{"compound": "Ti3AlN", "space_group": "No. 221", "system": "-0.75% (001) biaxial strain", "method": "DFT (PBEsol)", "volumetric mass density [g/cc]": 4.496, "average nearest-neighbor distance [angstrom]": 2.206, "shortest N nearest-neighbour distance [angstrom]": 2.030, "distance from nitrogen to the furthest atom in its first coordination sphere [angstrom]": 2.067, "strain component in the direction normal to (001) [%]": 1.047}
{"compound": "Zn2SiGeN4", "space_group": "No. 7", "system": "+1% (001) biaxial strain", "method": "DFT (PBEsol)", "electron band mass [mₑ]": 0.25}
{"compound": "InGaBSb3", "space_group": "No. 156", "method": "DFT (PBEsol)", "volumetric mass density [g/cc]": 5.796, "average nearest-neighbor distance [angstrom]": 2.497, "lattice parameter a [angstrom]": 4.194, "c-axis lattice parameter [angstrom]": 10.55, "mean radius of the first coordination shell around the antimony site [angstrom]": 2.558}
{"compound": "LuAu3Al7", "space_group": "R-3c", "method": "r2SCAN meta-GGA", "mean atomic volume [Å³ per atom]": 17.6, "experiment": "volume = 17.52 Å³/atom (diffraction)"}
{"compound": "ordered ZnSe0.5Te0.5", "space_group": "No. 156", "method": "Stillinger-Weber (force field)", "c44 [GPa]": 28.31, "Poisson's ratio (Voigt–Reuss–Hill average)": 0.316, "v_L (polycrystal) [km/s]": 4.724, "isotropic aggregate V_S [km/s]": 2.449, "Debye temperature from elastic wave velocities [K]": 276.8}
{"compound": "fcc Co", "method": "DFT (PBEsol)", "c12 [GPa]": 194.9, "c44 [GPa]": 163.1, "largest local magnetic moment (spin contribution) [μ_B]": 1.633, "experiment": "C12 = 160 GPa (298 K), C44 = 92 GPa (298 K); Co (cubic close-packed (fcc), nanocrystalline, Fm-3m): ordered moment = 1.8 μB (film, 21.6 nm, for Co, 300 K, SQUID magnetometry)"}
{"compound": "Sn2PtTe6", "space_group": "No. 164", "method": "LDA (VWN)", "remark": "doubtful", "mean density of states in a window of roughly ±0.2 eV centred on E_F [states/eV per atom]": 0.528}
{"compound": "MgLuIn3Tl3", "space_group": "No. 115", "method": "DFT (PBE)", "mean density of states in a window of roughly ±0.2 eV centred on E_F [states/eV per atom]": 0.502}
{"compound": "ZnO", "space_group": "F-43m", "method": "DFT (PBEsol)", "volumetric mass density [g/cc]": 5.705, "average nearest-neighbor distance [angstrom]": 1.974, "lattice parameter a [angstrom]": 4.559, "⟨d_NN⟩ (O site, 4-fold coordination) [angstrom]": 1.974, "experiment": "a = 4.463 Å (zinc blende); ZnO (zincite, P63mc): density = 5.675 g/cm³ (at STP)"}
{"compound": "PbHfO2S", "space_group": "P4/mmm", "system": "at 15 GPa", "method": "GLLB-SC", "calculated band gap [eV]": 2.36}
{"compound": "CaCu5-type SrPt5", "method": "MACE-MPA-0 (machine-learned potential)", "mean atomic volume [Å³ per atom]": 19.2, "experiment": "volume = 18.35 Å³/atom (diffraction)"}
{"compound": "TiCrP", "space_group": "No. 189", "system": "pressurized to 15 GPa", "method": "r2SCAN meta-GGA", "lattice parameter a [angstrom]": 6.266, "c-axis lattice parameter [angstrom]": 3.152, "volumetric mass density [g/cc]": 6.082, "average nearest-neighbor distance [angstrom]": 2.349, "shortest P nearest-neighbour distance [angstrom]": 2.245, "distance from phosphorus to the furthest atom in its first coordination sphere [angstrom]": 2.473, "experiment": "TiCrP (P-62m) at ambient pressure: a = 6.4, c = 3.29 Å (diffraction)"}
{"compound": "ordered Ge0.25Si0.75O2", "space_group": "No. 5", "method": "PBE+D3", "calculated band gap [eV]": 4.85}
{"compound": "cubic ZrO2", "space_group": "Fm-3m", "method": "GW (G0W0 from PBE)", "calculated min. direct gap [eV]": 5.338, "experiment": "ZrO2 (monoclinic, P21/c): smallest direct gap = 5.3 eV (electron energy loss spectroscopy)"}
{"compound": "chalcopyrite BeGeP2", "system": "+3% axial strain along [001] at fixed cross-section", "method": "SCAN", "elastic strain energy [meV/atom]": 8.054, "σ_uniaxial (tensile > 0) [GPa]": 4.840}
{"compound": "CuAu-I-type GaAs0.5Sb0.5", "system": "at the lattice parameters of Al2AsSb", "method": "PET-OMat-S (machine-learned potential)", "c44 [GPa]": 42.16, "Poisson's ratio (Voigt–Reuss–Hill average)": 0.241, "v_L (polycrystal) [km/s]": 4.299, "isotropic aggregate V_S [km/s]": 2.513, "Debye temperature from elastic wave velocities [K]": 277.4}
{"compound": "Sc5AlIn2N8", "space_group": "No. 3", "system": "-2.25% (001) biaxial strain", "method": "HSE06 hybrid DFT", "calculated band gap [eV]": 2.45}
{"compound": "B82 Ni2In", "method": "r2SCAN meta-GGA", "remark": "doubtful", "mean density of states in a window of roughly ±0.2 eV centred on E_F [states/eV per atom]": 0.592}
{"compound": "AuIn4", "space_group": "No. 68", "system": "+2% (010) biaxial strain, out-of-plane dimension fixed", "method": "DFT-LDA", "calculated band gap [eV]": 0.00}
{"compound": "Cu2InGaO4", "space_group": "P-3m1", "method": "DFT (PBE)", "c33 [GPa]": 368.2, "c44 [GPa]": 23.07, "Poisson's ratio (Voigt–Reuss–Hill average)": 0.356, "v_L (polycrystal) [km/s]": 5.531, "isotropic aggregate V_S [km/s]": 2.618, "Debye temperature from elastic wave velocities [K]": 374.4}
{"compound": "MnFeNi2", "space_group": "No. 47", "method": "DFT (PBEsol)", "mean atomic volume [Å³ per atom]": 10.8}
{"compound": "ZrTa2", "space_group": "I4/mmm", "system": "-3% uniaxial strain along [001]", "method": "PET-MAD-S 1.6 (machine-learned potential)", "remark": "without LO-TO splitting", "highest Γ-point phonon frequency [cm^-1]": 148}
{"compound": "TiHf2NbSi4", "space_group": "Pmmm", "system": "+1.6% biaxial strain in the (100) plane", "method": "DFT (PBE)", "mean density of states in a window of roughly ±0.2 eV centred on E_F [states/eV per atom]": 0.539}
{"compound": "SnC2O6", "space_group": "No. 21", "method": "RPBE", "electron band mass [mₑ]": 0.60}
{"compound": "ZrTi3Si2Ge2", "space_group": "No. 6", "system": "pressurized to 16 GPa", "method": "r2SCAN meta-GGA", "distance from silicon to the furthest atom in its first coordination sphere [angstrom]": 2.746, "change in cell volume [%]": -8.898}
{"compound": "Sr2HfSnO6", "space_group": "No. 87", "method": "DFT (PBE)", "electron band mass [mₑ]": 0.39}
{"compound": "BaSc2ZrO6", "space_group": "No. 14", "method": "MACE-MPA-0 (machine-learned potential)", "remark": "without LO-TO splitting", "highest Γ-point phonon frequency [cm^-1]": 788}
{"compound": "ordered Sn0.5Si0.5O2", "space_group": "No. 31", "system": "-0.75% (100) biaxial strain", "method": "DFT-LDA", "mean atomic volume [Å³ per atom]": 9.8}
{"compound": "Bi2FeAlO6", "space_group": "P4/mmm", "system": "at 6 GPa", "method": "PBE+U", "remark": "doubtful", "total magnetic moment per atom [μB/atom]": 0.49}
{"compound": "Al2PAs", "space_group": "R-3m", "system": "-1% biaxial strain in the (0001) plane", "method": "r2SCAN meta-GGA", "calculated band gap [eV]": 0.00}
{"compound": "CdHgZn2S4", "space_group": "P3m1", "system": "+2% biaxial strain in the (10-10) plane", "method": "DFT (PBEsol)", "elastic strain energy [meV/atom]": 5.830, "mean biaxial stress (tension positive) [GPa]": 2.112}
{"compound": "Sb2Se2Te", "space_group": "R3m", "system": "+2% biaxial strain in the (0001) plane", "method": "PET-OMat-S+D3(BJ) (machine-learned potential)", "elastic strain energy [meV/atom]": 4.056, "mean biaxial stress (tension positive) [GPa]": 1.097}